{"formula": "CrVS3", "sg": "P6322", "xc": "DFT-r2SCAN", "volume [Å^3/atom]": 16.9}
{"formula": "rubidium cadmium chloride", "sg": "P4/mmm, No. 123", "xc": "r2SCAN+rVV10", "density [g cm⁻³]": 3.81, "atomisation energy per atom [eV atom⁻¹]": 3.00}
{"formula": "Rb2CoPtCl6", "sg": "P4/mmm, No. 123", "xc": "r2SCAN+U+rVV10", "volume [Å^3/atom]": 23.9}
{"formula": "Na2ZnSn2S6", "sg": "Fdd2, No. 43", "xc": "r2SCAN+rVV10", "computed smallest direct gap [eV]": 2.18, "experimental value": "band gap = 2.71 eV (orthorhombic)"}
{"formula": "ordered CuGa0.5Al0.5S2", "sg": "Pmn2_1, No. 31", "xc": "DFT-HSE06", "computed smallest direct gap [eV]": 2.35}
{"formula": "NaSc2VSe4", "sg": "P2/m, No. 10", "xc": "r2SCAN+rVV10", "largest site-resolved magnetic moment [μ_B]": 2.47, "spontaneous magnetization [T]": 0.14, "abs(P(EF)) [%]": 69, "energy change from FM to the most stable non-FM ordering [meV per magnetic atom]": 48}
{"formula": "CdPdCl4", "sg": "P-42c", "xc": "DFT-r2SCAN", "computed energy gap [eV]": 1.15}
{"formula": "Ba2FeGe2O7", "sg": "P-42_1m, No. 113", "xc": "r2SCAN+U", "ΔEf [eV atom⁻¹]": -2.42}
{"formula": "Co7O8", "sg": "I-4m2, No. 119", "xc": "r2SCAN+U", "ΔEf [eV atom⁻¹]": -1.10}
{"formula": "Ba2CoTaO6", "sg": "C2/c, No. 15", "xc": "r2SCAN+U", "ΔEf [eV atom⁻¹]": -2.83}
{"formula": "CoThBr6", "sg": "R-3, No. 148", "xc": "r2SCAN+U", "magnetization M [μB per atom]": 0.00}
{"formula": "TlEuI3", "sg": "Cmcm", "xc": "DFT-PBE", "magnetization M [μB per atom]": 1.40}
{"formula": "BaSrHgSn", "sg": "F-43m", "xc": "DFT-r2SCAN", "magnetization M [μB per atom]": 0.00}
{"formula": "Sr4SnRu3O12", "sg": "P2_1/c, No. 14", "xc": "DFT-r2SCAN", "magnetization M [μB per atom]": 0.30}
{"formula": "hexagonal GST124", "xc": "DFT-HSE06", "computed smallest direct gap [eV]": 0.42}
{"formula": "KAuF6", "sg": "R-3", "xc": "DFT-r2SCAN", "volume [Å^3/atom]": 14.6, "experimental value": "KAuF6 (R-3m): volume = 14.83 Å³/atom (diffraction)"}
{"formula": "MnFeRh2", "sg": "Fm-3m, No. 225", "xc": "DFT-r2SCAN", "largest site-resolved magnetic moment [μ_B]": 3.88, "spontaneous magnetization [T]": 1.92, "abs(P(EF)) [%]": 63, "energy change from FM to the most stable non-FM ordering [meV per magnetic atom]": 66}
{"formula": "KMg4BiAs2", "sg": "R-3m, No. 166", "xc": "r2SCAN+rVV10", "volume [Å^3/atom]": 27.0}
{"formula": "CsBa3SiCl3", "sg": "Pm-3m, No. 221", "xc": "DFT-r2SCAN", "density [g cm⁻³]": 3.81, "formation energy ΔEcp relative to the most competing phases [meV per atom]": 20, "atomisation energy per atom [eV atom⁻¹]": 3.74, "DOS at the Fermi level [per eV per atom]": 0.06}
{"formula": "sodium cobalt oxide", "sg": "I-42d, No. 122", "xc": "r2SCAN+U", "computed energy gap [eV]": 1.34}
{"formula": "Li5Ti4Ni5Al6", "sg": "R3m", "xc": "DFT-PBE", "density [g cm⁻³]": 4.33, "formation energy ΔEcp relative to the most competing phases [meV per atom]": 12, "atomisation energy per atom [eV atom⁻¹]": 4.13, "DOS at the Fermi level [per eV per atom]": 0.26}
{"formula": "LiGeCl3", "sg": "P63", "xc": "r2SCAN, harmonic", "r2SCAN frequency of the lowest optical mode at Γ (negative values denote imaginary frequencies) [cm-1]": 59, "highest Γ-point phonon frequency without LO-TO splitting (r2SCAN) [cm-1]": 350, "softest cell-doubling zone-boundary phonon in r2SCAN (imaginary frequencies given as negative) [cm-1]": 19, "maximum phonon frequency (r2SCAN) [cm-1]": 350, "mean vibrational frequency from the r²SCAN functional [cm-1]": 155, "ω_upper/ω_lower of the lowest phonon gap (r2SCAN, 1 if none)": 1.09}
{"formula": "CdP8Te", "sg": "Pc, No. 7", "xc": "r2SCAN+rVV10", "magnetization M [μB per atom]": 0.00}
{"formula": "Ir2Pt6B", "sg": "I4/mmm, No. 139", "xc": "DFT-PBE", "density [g cm⁻³]": 19.68, "formation energy ΔEcp relative to the most competing phases [meV per atom]": 139, "atomisation energy per atom [eV atom⁻¹]": 5.96, "DOS at the Fermi level [per eV per atom]": 1.47}